{"compound": "trigonal CuAsSe", "space_group": "P-3m1", "method": "HSE06", "calculated E_g [eV]": 0.00}
{"compound": "rhombohedral KAgF2", "space_group": "R-3m", "method": "r2SCAN", "calculated E_g [eV]": 2.86}
{"compound": "monoclinic InGaBP3", "space_group": "Cm", "method": "AM05", "calculated E_g [eV]": 0.47}
{"compound": "tetragonal CaZn4O5", "space_group": "I4/mmm", "method": "HSE06", "calculated E_g [eV]": 2.61}
{"compound": "orthorhombic HfZrNi4B4", "space_group": "Cmmm", "system": "+2.4% [001]/[010] shear strain", "method": "optB88-vdW", "calculated E_g [eV]": 0.00}
{"compound": "LuAsO4", "space_group": "I41/a", "system": "on the lattice of LuVO4", "method": "HSE12s", "calculated E_g [eV]": 6.26}
{"compound": "orthorhombic MgZn3S2Se2", "space_group": "Fmm2", "system": "in the MgCd3S2Se2 lattice", "method": "B3PW91", "calculated E_g [eV]": 2.49}
{"compound": "L10 MnPd", "space_group": "P4/mmm", "system": "-2.25% uniaxial strain along [110], other dimensions held", "method": "HSE06", "calculated E_g [eV]": 0.00}
{"compound": "cubic Co3Si", "space_group": "Pm-3m", "experimental value": "Co3Si (phase not stated): band gap 0 eV (metallic, no gap)", "method": "TPSS", "calculated E_g [eV]": 0.00}
{"compound": "zinc blende GaP", "space_group": "F-43m", "experimental value": "band gap 2.26 eV (300 K)", "method": "DD-PBE0", "calculated E_g [eV]": 2.15}
{"compound": "monoclinic Sc3HfZr2Ni6", "space_group": "C2/m", "system": "ε_biax = +2% in the (001) plane", "method": "HSE06", "calculated E_g [eV]": 0.00}
{"compound": "monoclinic Sn3S5Te", "space_group": "Cm", "system": "in the W3S5Te lattice", "method": "HSE06+D3(BJ)", "calculated E_g [eV]": 0.00}
{"compound": "monoclinic Ag3Cd2BiO6", "space_group": "C2/m", "method": "HSE12", "remark": "doubtful", "calculated E_g [eV]": 1.29}
{"compound": "trigonal Al2TaC3", "space_group": "P-3m1", "method": "HSE06", "calculated E_g [eV]": 0.00}
{"compound": "tetragonal AlLa2Y", "space_group": "P4/mmm", "system": "in the MgLa2Y lattice", "method": "HSEsol", "calculated E_g [eV]": 0.00}
{"compound": "monoclinic BiSbSTeSe", "space_group": "Cm", "system": "ε_biax = +1% in the (100) plane", "method": "HSE06+D3(BJ)", "calculated E_g [eV]": 0.57}
{"compound": "tetragonal Pd4CuGaAs", "space_group": "P4/mmm", "method": "r2SCAN+SOC", "calculated E_g [eV]": 0.00}
{"compound": "MoNi2Si2", "space_group": "P4/mbm", "method": "LDA", "calculated E_g [eV]": 0.00}
{"compound": "tetragonal BaAl3Si", "space_group": "I4mm", "system": "in the BaGa3Si lattice", "method": "MS0", "calculated E_g [eV]": 0.00}
{"compound": "rhombohedral ScWN3", "space_group": "R3c", "method": "DD-r2SCANH", "calculated E_g [eV]": 2.33}
{"compound": "trigonal CsPbAlCl6", "space_group": "P312", "method": "DD-r2SCANH", "calculated E_g [eV]": 6.79}
{"compound": "Ga3Al2N4P", "space_group": "R3m", "system": "+1% biaxial strain in the (10-10) plane", "method": "r2SCAN+D3(BJ)", "calculated E_g [eV]": 0.00}
{"compound": "rhombohedral CsBiIn2Br6", "space_group": "R3", "method": "HISS", "calculated E_g [eV]": 3.24}
{"compound": "rhombohedral BaCuZn2", "space_group": "R3m", "method": "r2SCAN", "calculated E_g [eV]": 0.00}
{"compound": "BaZnOTe", "space_group": "P63mc", "method": "DD-RSH-CAM", "calculated E_g [eV]": 3.39}
{"compound": "kesterite Cu2ZnSnSe4", "experimental value": "band gap 0.95 eV (tetragonal (kesterite or stannite), 300 K, spectroscopic ellipsometry)", "method": "PBEsol", "calculated E_g [eV]": 0.00}
{"compound": "SrNiRuGe2", "space_group": "I-4m2", "system": "+3% biaxial strain in the (001) plane", "method": "PBEsol", "calculated E_g [eV]": 0.00}
{"compound": "tetragonal InO", "space_group": "I4/mmm", "method": "HSE06", "calculated E_g [eV]": 1.63}
{"compound": "tetragonal BaMgIn3", "space_group": "I-4m2", "system": "ε_biax = -1% in the (001) plane", "method": "PBEsol", "calculated E_g [eV]": 0.00}
{"compound": "tetragonal Cu2GaBTe4", "space_group": "I-4", "system": "+1% [100] uniaxial strain, lateral dimensions fixed", "method": "r2SCAN", "calculated E_g [eV]": 1.02}
{"compound": "tetragonal InAl2P2Sb", "space_group": "I-4m2", "method": "BEEF-vdW", "calculated E_g [eV]": 0.93}
{"compound": "trigonal Mg2CdO3", "space_group": "P-3m1", "method": "HSE06", "calculated E_g [eV]": 3.64}